Computed values

[LDA] rhombohedral GaAlSe₃ (R-3): c44 = 22.66 GPa, Poisson's ratio (Hill) = 0.335, v_L (polycrystal) = 4.722 km s⁻¹, transverse sound velocity v_t of the polycrystalline aggregate = 2.354 km s⁻¹, Debye temperature from elastic wave velocities = 287.0 K
[PBE] PtIn2 (Fm-3m): c44 = 29.00 GPa
[SevenNet-l3i5 (machine-learned potential)] tetragonal ordered Ba₀.₅Ca₀.₅NbO₃ (P4/mmm): c44 = 36.27 GPa, Poisson's ratio (Hill) = 0.335, v_L (polycrystal) = 6.741 km s⁻¹, transverse sound velocity v_t of the polycrystalline aggregate = 3.355 km s⁻¹, Debye temperature from elastic wave velocities = 467.1 K
[PBE+D3(BJ)] rhombohedral ordered In₀.₅Ga₀.₅Te (R3m): c44 = 12.51 GPa, Poisson's ratio (Hill) = 0.240
[Stillinger-Weber (force field)] tetragonal Hg₃S₂Se (I-4m2): c44 = 26.85 GPa, Poisson's ratio (Hill) = 0.341, v_L (polycrystal) = 3.408 km s⁻¹, transverse sound velocity v_t of the polycrystalline aggregate = 1.675 km s⁻¹, Debye temperature from elastic wave velocities = 188.8 K
[PET-MAD-S 1.6 (machine-learned potential)] tetragonal LiCuH₂ (P4/mmm): c44 = 66.35 GPa
[Stillinger-Weber (force field)] trigonal ordered Cd₀.₅Zn₀.₅S₀.₇₅Se₀.₂₅ (P3m1): c44 = 36.96 GPa
[MACE-MPA-0 (machine-learned potential)] trigonal ScYN₂ (P3m1) (remark: doubtful): c44 = 104.9 GPa, Poisson's ratio (Hill) = 0.323, v_L (polycrystal) = 6.887 km s⁻¹, transverse sound velocity v_t of the polycrystalline aggregate = 3.525 km s⁻¹, Debye temperature from elastic wave velocities = 472.2 K
[SevenNet-l3i5 (machine-learned potential)] tetragonal KCuF₂ (P4/mmm): c44 = 13.36 GPa, Poisson's ratio (Hill) = 0.333
[PET-MAD-S 1.6 (machine-learned potential)] tetragonal cadmium monoxide (P4₂/mnm): c44 = 12.40 GPa, Poisson's ratio (Hill) = 0.441
[GFN1-xTB (tight binding)] rhombohedral B₅NP₄ (R3m): c44 = 129.1 GPa, Poisson's ratio (Hill) = 0.216, H_V (empirical estimate) = 19.52 GPa, v_L (polycrystal) = 10.99 km s⁻¹, transverse sound velocity v_t of the polycrystalline aggregate = 6.614 km s⁻¹, Debye temperature from elastic wave velocities = 985.7 K
[PET-MAD-S 1.6 (machine-learned potential)] 2H-indium monoarsenide: c44 = 22.56 GPa, Poisson's ratio (Hill) = 0.294, H_V (empirical estimate) = 4.053 GPa, v_L (polycrystal) = 4.076 km s⁻¹, transverse sound velocity v_t of the polycrystalline aggregate = 2.200 km s⁻¹, Debye temperature from elastic wave velocities = 239.6 K; vs lab value: InAs (F-43m): Poisson's ratio 0.28 (polycrystal), Knoop hardness 380 kgf/mm², or 3.73 GPa (25 g load, orientation-dependent), longitudinal speed of sound 4.2 km/s, transverse speed of sound 2.35 km/s; InAs (cubic, F-43m): Debye temperature 248 K (300 K)
[PBEsol] cubic CsPbBr3 (Pm-3m): c44 = 4.03 GPa, Poisson's ratio (Hill) = 0.321, v_L (polycrystal) = 2.631 km s⁻¹, transverse sound velocity v_t of the polycrystalline aggregate = 1.352 km s⁻¹, Debye temperature from elastic wave velocities = 131.4 K; vs lab value: C44 2.45 GPa (at 420 K, by inelastic neutron scattering, on a single crystal)
[PET-OMAD-S (machine-learned potential)] rhombohedral Hf₂CSi (R-3m): c44 = 81.83 GPa
[PET-OMat-S+D3(BJ) (machine-learned potential)] tetragonal ordered Sc₀.₅In₀.₂₅Al₀.₂₅N (P4/mmm): c44 = 137.3 GPa, Poisson's ratio (Hill) = 0.211, v_L (polycrystal) = 8.281 km s⁻¹, transverse sound velocity v_t of the polycrystalline aggregate = 5.012 km s⁻¹, Debye temperature from elastic wave velocities = 741.2 K
[PET-OMat-S (machine-learned potential)] hexagonal niobium monophosphide (P-6m2): c44 = 174.1 GPa, Poisson's ratio (Hill) = 0.239, v_L (polycrystal) = 7.303 km s⁻¹, transverse sound velocity v_t of the polycrystalline aggregate = 4.275 km s⁻¹, Debye temperature from elastic wave velocities = 557.6 K
[PET-MAD-S 1.6 (machine-learned potential)] SrHg2 (P6/mmm): c44 = 12.81 GPa, Poisson's ratio (Hill) = 0.299, v_L (polycrystal) = 2.352 km s⁻¹, transverse sound velocity v_t of the polycrystalline aggregate = 1.260 km s⁻¹, Debye temperature from elastic wave velocities = 136.8 K
[PET-OMat-S (machine-learned potential)] rhombohedral VFeO₃ (R3): c44 = 68.77 GPa, Poisson's ratio (Hill) = 0.335, v_L (polycrystal) = 7.493 km s⁻¹, transverse sound velocity v_t of the polycrystalline aggregate = 3.737 km s⁻¹, Debye temperature from elastic wave velocities = 567.6 K
[EAM (force field)] hexagonal FeCo₂Ni (P-6m2): c44 = 50.94 GPa, Poisson's ratio (Hill) = 0.347, v_L (polycrystal) = 5.279 km s⁻¹, transverse sound velocity v_t of the polycrystalline aggregate = 2.558 km s⁻¹, Debye temperature from elastic wave velocities = 383.1 K
[r2SCAN] B2 YAu (Pm-3m): c44 = 35.34 GPa, Poisson's ratio (Hill) = 0.331, v_L (polycrystal) = 3.714 km s⁻¹, transverse sound velocity v_t of the polycrystalline aggregate = 1.868 km s⁻¹, Debye temperature from elastic wave velocities = 219.0 K
[rigid-ion Morse (force field)] rhombohedral BaFe₂TiO₆ (R3): c44 = 50.71 GPa, Poisson's ratio (Hill) = 0.311, v_L (polycrystal) = 6.630 km s⁻¹, transverse sound velocity v_t of the polycrystalline aggregate = 3.475 km s⁻¹, Debye temperature from elastic wave velocities = 507.3 K
[r2SCAN] CsCl-type InLa (Pm-3m): c44 = 39.95 GPa, Poisson's ratio (Hill) = 0.311, v_L (polycrystal) = 3.447 km s⁻¹, transverse sound velocity v_t of the polycrystalline aggregate = 1.805 km s⁻¹, Debye temperature from elastic wave velocities = 191.3 K
[PET-OMat-S (machine-learned potential)] trigonal ordered Cd₀.₅Hg₀.₅S₀.₇₅Te₀.₂₅ (P3m1): c44 = 11.96 GPa
[PBEsol] cubic lanthanum monoxide (Fm-3m): c44 = 50.87 GPa
[CHGNet 0.3.0 (machine-learned potential)] rhombohedral TaV₂MoO₆ (R3) (remark: doubtful: it relaxed to a cell whose proportions differ from the given one's by over 8%): c44 = 34.66 GPa, Poisson's ratio (Hill) = 0.371, v_L (polycrystal) = 4.630 km s⁻¹, transverse sound velocity v_t of the polycrystalline aggregate = 2.098 km s⁻¹, Debye temperature from elastic wave velocities = 307.3 K
[SevenNet-l3i5 (machine-learned potential)] tetragonal GaBP₂ (P-4m2): c44 = 59.81 GPa, Poisson's ratio (Hill) = 0.310, H_V (empirical estimate) = 8.414 GPa, v_L (polycrystal) = 7.228 km s⁻¹, transverse sound velocity v_t of the polycrystalline aggregate = 3.795 km s⁻¹, Debye temperature from elastic wave velocities = 509.1 K
[r2SCAN] rhombohedral Hg₆SSe₅ (R3), lattice fixed to that of Cd₆SSe₅: c44 = 10.26 GPa, Poisson's ratio (Hill) = 0.396, v_L (polycrystal) = 2.972 km s⁻¹, transverse sound velocity v_t of the polycrystalline aggregate = 1.235 km s⁻¹, Debye temperature from elastic wave velocities = 136.6 K
[PET-OMat-S (machine-learned potential)] rhombohedral Ta₂CSi (R-3m): c44 = 17.01 GPa, Poisson's ratio (Hill) = 0.423, v_L (polycrystal) = 4.493 km s⁻¹, transverse sound velocity v_t of the polycrystalline aggregate = 1.637 km s⁻¹, Debye temperature from elastic wave velocities = 229.3 K
[LDA] TiSnSe4 (P3m1): c44 = 6.42 GPa, Poisson's ratio (Hill) = 0.280
[PET-MAD-S 1.6 (machine-learned potential)] HfZr2Al2N5 (R-3m): c44 = 137.8 GPa, Poisson's ratio (Hill) = 0.244, v_L (polycrystal) = 7.276 km s⁻¹, transverse sound velocity v_t of the polycrystalline aggregate = 4.233 km s⁻¹, Debye temperature from elastic wave velocities = 636.5 K
[SevenNet-0 (machine-learned potential)] Hf3Au4 (R-3): c44 = 16.90 GPa, Poisson's ratio (Hill) = 0.441, v_L (polycrystal) = 3.315 km s⁻¹, transverse sound velocity v_t of the polycrystalline aggregate = 1.077 km s⁻¹, Debye temperature from elastic wave velocities = 135.7 K
[PBE] cubic TiGe (Fm-3m): c44 = 5.89 GPa, Poisson's ratio (Hill) = 0.387